Formula & Space group & Case & Method & Remark & Result & measured \\
\hline
Na$_2$Mg$_2$SbAs & P4/nmm & 2 + 2 superlattice & HSE & - & bulk modulus 33 GPa & - \\
Cr2Ta2C3 & C2/m & - & GGA-PBEsol & - & density of states within about 0.2 eV of the Fermi level 0.476 states/eV per atom; shear modulus (Hill average) 172.9 GPa; Young's modulus (Hill average) 427.1 GPa; Poisson's ratio (Hill average) 0.235; longitudinal speed of sound in a polycrystal 6.683 km/s; transverse speed of sound in a polycrystal 3.933 km/s & - \\
CsCl-type MnPd & - & +1.2% biaxial strain in the (001) plane & rev-vdW-DF2 & not the ground state & density of states within about 0.2 eV of the Fermi level 0.534 states/eV per atom; spin polarisation near the Fermi level -52.04 %; largest spin moment on one atom 3.900 μB & unstrained MnPd (P4/mmm): ordered moment = 4.4 μB (for Mn, neutron diffraction) \\
In$_5$AlN$_3$P$_3$ & P3m1 & +3.6% shear strain between [0001] and [1-100] & WC & - & density of states within about 0.4 eV of the Fermi level 0.068 states/eV per atom; energy relative to the unstrained cell 2.288 meV/atom; shear stress 1.034 GPa & - \\
AuPd$_2$Sn & P3m1 & - & GGA-PBEsol & - & volume 17.4 Å³/atom & - \\
BaMg$_2$AgIn & I4mm & - & r²SCAN & - & density of states within about 0.2 eV of the Fermi level 0.776 states/eV per atom; Drude plasma energy (mean over directions) 4.704 eV; Drude plasma energy (in the basal plane) 4.815 eV; Drude plasma energy (along c) 4.472 eV; resistivity times mean free path, ρλ (mean over directions) 13.10 10⁻¹⁶ Ω m²; resistivity times mean free path, ρλ (in the basal plane) 11.36 10⁻¹⁶ Ω m² & - \\
WNi$_2$ & P6/mmm & - & MACE-MPA-0 (machine-learned potential) & - & lowest optical phonon at the zone centre (negative if imaginary) 104.5 cm⁻¹ & - \\
orthorhombic copper germanium selenide & Imm2 & +1% biaxial strain in the (010) plane, other dimensions held & GGA-PBEsol & without LO-TO splitting & top optical phonon 257 cm-1 & - \\
AsSeCl & P3m1 & - & PBEsol+D3 & - & volume 23.3 Å³/atom & - \\
BaIrNiCu & R3m & - & PET-OMat-S (machine-learned potential) & - & bulk modulus 75 GPa & - \\
Ag$_2$SnCdCl$_6$ & R3 & - & GGA-PBEsol & - & lowest optical phonon at the zone centre (negative if imaginary) 39.97 cm⁻¹; mean electronic relative permittivity 4.734; long-wavelength refractive index (mean over directions) 2.176 & - \\
Cu$_4$TiTe$_4$ & I$\bar{4}$2m & - & HISS & - & volume 24.2 Å³/atom & - \\
MgCu4P2 & P42/mnm & -1.6% biaxial strain in the (001) plane & SevenNet-0 (machine-learned potential) & - & lowest optical phonon at the zone centre (negative if imaginary) 69.99 cm⁻¹ & - \\
Cu$_2$HfP$_2$ & P$\bar{3}$m1 & - & r²SCAN-L & - & density of states within about 0.2 eV of the Fermi level 0.107 states/eV per atom & - \\
α-gallia & - & -1.2% biaxial strain in the (10-10) plane & r²SCAN & - & volume 9.5 Å³/atom & unstrained Ga2O3 (C2/m): volume = 10.44 Å³/atom (273 K, diffraction) \\
LaLuV$_2$O$_8$ & I$\bar{4}$m2 & -0.5% biaxial strain in the (001) plane & GGA-PBEsol & - & energy relative to the unstrained cell 0.490 meV/atom; mean in-plane stress, positive in tension -1.156 GPa & - \\
zinc-blende mercury(II) selenide & F$\bar{4}$3m & -1.5% uniaxial strain along [111] & DFT-LDA & without LO-TO splitting & top optical phonon 139 cm-1 & unstrained HgSe (F-43m): highest zone-centre phonon = 133 cm⁻¹ (90 K, Raman scattering) \\
LuTaO$_4$ (lutetium orthotantalate) & I4$_1$/a & - & HSE & - & computed smallest direct gap 6.156 eV; hole mass (harmonic mean over directions) 1.931 m_e & - \\
Ca$_2$PtAu$_3$ & R$\bar{3}$m & - & GGA-PBEsol & - & density of states within about 0.2 eV of the Fermi level 0.445 states/eV per atom; shear modulus (Hill average) 42.30 GPa; Young's modulus (Hill average) 112.6 GPa; elastic constant C11 166.2 GPa; elastic constant C12 88.11 GPa; elastic constant C13 74.34 GPa & - \\
Ni$_2$AuSn & Cmcm & - & GGA-PBEsol & - & phonon-limited resistivity at 300 K 13.5 μΩ cm & - \\
CsAuC$_2$ & P4/mmm & - & PET-OMat-S (machine-learned potential) & - & volume 31.7 Å³/atom & - \\
Ru$_4$HfSi$_3$ & Im$\bar{3}$m & - & GGA-PBEsol & - & volume 13.3 Å³/atom & - \\
La$_4$Au$_3$Ge & Pmm2 & - & r²SCAN & - & volume 27.8 Å³/atom & - \\
Li$_3$Au$_3$H$_4$F$_2$ & Cm & - & GGA-PBEsol & - & elastic Debye temperature 210.6 K & - \\